Calculated properties

When barium strontium nickel fluoride (BaSrNi₃F₁₀) [C2/m] is calculated with PBE+U, the max. atomic spin moment m_s is 1.840 μ_B.
When fcc Cu is calculated with optB88-vdW, the electronic DOS in a window of about ±0.2 eV centered on the Fermi energy is 0.297 states/eV per atom, the ⟨v_F⟩ is 11.17 10⁵ m/s, the Hill shear modulus is 47.34 GPa, the modulus of elasticity (Hill average) is 127.5 GPa, the c11 is 172.1 GPa and the c12 is 122.1 GPa. When it is measured, the shear modulus is 46 GPa (fcc), the Young's modulus is 124 GPa (fcc), the C11 is 168.4 GPa (cubic, single crystal, 298 K) and the C12 is 123 GPa (fcc, single crystal, 298 K).
We ran r2SCAN meta-GGA on titanium niobium nitride (Ti₃Nb₂N₅) [Immm] and found that its V/N is 10.0 Å³ per atom.
When TaSiC₂ [R3m] is calculated with DFT (PBEsol), the formation enthalpy is 0.09 eV/atom.
We ran PET-MAD-S 1.6 (machine-learned potential) on Sn₄GeS₃Te₂ [Cm] (under uniaxial strain of +3% in the [010] direction) and found that its E(ε) − E(0) is 3.414 meV atom⁻¹ and its uniaxial stress (tension positive) is 1.314 GPa.
We ran DFT (PBEsol) on NaGdSSe [R3m] (+1.5% (0001) biaxial strain) and found that its computed E_gap is 1.50 eV.
We ran PBE+D3 on ordered Sn₀.₅Si₀.₅C [P6₃mc] (+1.5% strain along [11-20], no Poisson relaxation) and found that its computed direct band gap is 2.732 eV.
We ran PET-OMat-S (machine-learned potential) on tetragonal rutile SnO₂ (remark: without LO-TO splitting) and found that its highest-frequency Γ mode without LO–TO splitting is 704 cm^-1. Measurements on SnO2 (P42/mnm) find a highest zone-centre phonon of 779.5 cm⁻¹ (rutile, powder, 80 K, Raman spectroscopy).
We ran TPSS on lead hafnium titanium oxide (Pb₂HfTiO₆) [P4/mmm] (remark: doubtful: it includes the strain energy of another functional's geometry) and found that its formation enthalpy is -2.48 eV/atom.
When ordered Ga₀.₂₅Al₀.₇₅N [P-43m] is calculated with DFT (PBE) (remark: without LO-TO splitting), the highest-frequency Γ mode without LO–TO splitting is 692 cm^-1.
We ran WC on Si2GeO6 [C222] and found that its CBM effective mass is 0.68 mₑ.
When SnBiSbSe₄ [R3m] is calculated with r²SCAN+rVV10, the V/N is 27.9 Å³ per atom.
When SnMgSiGeN₄ [Cm] (-1% (001) biaxial strain) is calculated with PET-OMAD-S (machine-learned potential), the E(ε) − E(0) is 1.952 meV atom⁻¹ and the average in-plane stress (σ_xx + σ_yy)/2 (tensile > 0) is -2.538 GPa.
When GaSbSeTe2 [R3m] is calculated with PBE+D3(BJ), the lowest zone-center optical phonon frequency (negative if imaginary) is 35.05 cm^-1.
When Ga₂NAs [P3m1] (+1% (10-10) biaxial strain) is calculated with DFT (PBE), the lattice parameter c is 6.159 Å, the D_calc is 5.384 g/cc, the mean nearest-neighbor separation is 2.120 Å, the minimum first-shell distance around Ga is 1.980 Å, the longest Ga–neighbour distance in the first coordination sphere is 2.176 Å and the strain along the (10-10) plane normal is -0.753 %.
We ran DFT (PBE) on Ti2Si3C3Sn2 [R3m] and found that its formation enthalpy is 0.35 eV/atom.
We ran PBE0@PBE on PbCl2 [Fm-3m] and found that its computed E_gap is 5.03 eV. Experiment gives PbCl2 (orthorhombic, Pnma) a band gap of 4.88 eV (298 K).
When ordered Ga₀.₅Al₀.₅As [P3m1] (P3m1-ordered, unlike-pair fraction 50%) is calculated with GFN1-xTB (tight binding), the ΔE relative to the P3m1 ordered structure (17% unlike pairs) is -16.35 meV atom⁻¹.
We ran GFN1-xTB (tight binding) on zinc-blende BP [F-43m] (+2.4% biaxial strain in the (001) plane, other dimensions held) and found that its E(ε) − E(0) is 16.19 meV atom⁻¹ and its average in-plane stress (σ_xx + σ_yy)/2 (tensile > 0) is 8.570 GPa.
When lutetium indium oxide (LuInO₃) [R-3c] is calculated with DFT (PBE), the CBM effective mass is 0.27 mₑ.
We ran PET-OMat-S (machine-learned potential) on ScAlN2 [P3m1] and found that its formation enthalpy is -1.49 eV/atom.
We ran PET-OMAD-S (machine-learned potential) on niobium tungsten selenide (NbWSe₄) [Cmmm] and found that its lowest zone-center optical phonon frequency (negative if imaginary) is 15.97 cm^-1.
We ran SevenNet-l3i5 (machine-learned potential) on In3N2As [Imm2] (+2% biaxial strain in the (001) plane, other dimensions held) and found that its E(ε) − E(0) is 8.512 meV atom⁻¹ and its average in-plane stress (σ_xx + σ_yy)/2 (tensile > 0) is 3.324 GPa.
We ran PET-OMat-S (machine-learned potential) on soda niter (NaNO₃) (4 GPa) and found that its lowest zone-center optical phonon frequency (negative if imaginary) is 59.64 cm^-1.